tetragonal ZrTi3CrN5 (I4mm, No. 107) | MACE-MPA-0 (machine-learned potential) (remark: without LO-TO splitting) | highest phonon wavenumber at q = 0 (without LO–TO splitting) 533 1/cm
MoSSe, atomically thin sheet, +2% biaxial strain in its plane | HSE06@PBE (remark: doubtful) | electron affinity 4.4 eV
orthorhombic PbZnTe2 (Pmn2_1, No. 31) | rev-vdW-DF2 | lattice parameter along the a axis 4.373 angstrom | unit-cell parameter b 4.838 angstrom | unit-cell edge length c 12.70 angstrom | ρ 6.525 g/cm3 | average nearest-neighbor distance 2.734 angstrom
WSSe, atomically thin sheet, +2% uniaxial strain in its plane, at right angles to a shortest lattice vector | RPBE | electron affinity 3.6 eV
AuGaO2 (P3m1), on the lattice of AuAlO2 | PBE+D3(BJ) (remark: doubtful) | density of states within about 0.2 eV of the Fermi energy 0.260 states/eV per atom
cubic germanium nitride (I-43d, No. 220) | DFT (LDA) | computed bandgap energy 2.4 eV
monoclinic ordered In0.375Al0.625N (Cm, No. 8) | DFT-PBEsol | In-site bond length averaged over the 4 nearest neighbours 2.120 angstrom
cubic barium metaplumbate (Pm-3m, No. 221) | DFT (LDA) (remark: doubtful) | density of states within about 0.2 eV of the Fermi energy 0.124 states/eV per atom
monoclinic ordered Ga1.5Al0.5O3 (Cm, No. 8), at 3 GPa | DFT-PBEsol | lattice parameter along the a axis 12.06 angstrom | unit-cell parameter b 2.991 angstrom | unit-cell edge length c 5.751 angstrom | ρ 5.480 g/cm3 | average nearest-neighbor distance 1.848 angstrom | d_min(Ga–first shell) 1.826 angstrom
orthorhombic Sc2HfO5 (Cmc2_1, No. 36) | MACE-MPA-0 (machine-learned potential) | bulk modulus B0 155 GPa
trigonal NbSnTe4 (P3m1, No. 156) | LDA+SOC | density of states within about 0.2 eV of the Fermi energy 0.922 states/eV per atom
monoclinic CoRuNi2Ge4 (Pm, No. 6), -2.4% uniaxial strain along [010] | DFT-PBEsol | lattice parameter along the a axis 5.610 angstrom | unit-cell parameter b 3.097 angstrom | unit-cell edge length c 6.121 angstrom | ρ 8.867 g/cm3 | average nearest-neighbor distance 2.357 angstrom | d_min(Co–first shell) 2.354 angstrom
Ta3Mn3Sb2 (Pmm2), +1.2% biaxial strain in the (010) plane | DFT-PBE | lattice parameter along the a axis 5.136 angstrom | unit-cell parameter b 5.171 angstrom | unit-cell edge length c 5.105 angstrom | ρ 11.65 g/cm3 | average nearest-neighbor distance 2.621 angstrom | d_min(Sb–first shell) 2.776 angstrom
hexagonal MnRuAs (P-62m, No. 189), at 3 GPa | DFT-PBEsol | net spin moment 1.3 μB/atom; vs measured: MnRuAs (P-62m) at ambient pressure: saturation moment per atom = 1.32 μB (powder, saturation magnetization)
rhombohedral GeSi2C2 (R3m, No. 160), at 1.5 GPa | GFN1-xTB (tight binding) (remark: doubtful: it relaxed to a cell whose proportions differ from the given one's by over 8%) | density of states within about 0.2 eV of the Fermi energy 0.247 states/eV per atom
trigonal Zn5HgS6 (P3m1, No. 156) | RPBE | computed minimum direct band gap 1.390 eV
TaNbSb2 (Imm2) | DFT-PBEsol | electronic density of states at the Fermi level N(EF) 0.116 states/eV per atom
monoclinic GaAlO3 (Cm, No. 8), +1.6% biaxial strain in the (001) plane, other dimensions held | vdW-DF-C09 | computed bandgap energy 2.6 eV; vs measured: GaAlO3 (alloy, R-3c): band gap = 6.45 eV (film, XPS energy-loss onset)
titanium disulfide, atomically thin sheet | PET-OMat-S (machine-learned potential) | average in-plane Young's modulus of the sheet 68.31 N/m
Al4Se3Te3 (P2/m), +1% biaxial strain in the (001) plane | PBE+D3(BJ) | mean atomic volume 24 Å³/atom
α-quartz germanium dioxide (P3_221, No. 154) | DFT-r2SCAN | computed minimum direct band gap 4.145 eV; vs measured: band gap = 6.6 eV (hexagonal, quartz type)
hexagonal CdSiS2 (P-6m2, No. 187) | DFT-PBE | density of states within about 0.2 eV of the Fermi energy 0.198 states/eV per atom
orthorhombic VSeO5 (Pnma, No. 62), on the lattice of SnSeO5 | HSEsol | net spin moment 0.1 μB/atom
In2GaAlAs4 (P3m1) | DFT-PBE | enthalpy of formation -0.3 eV atom⁻¹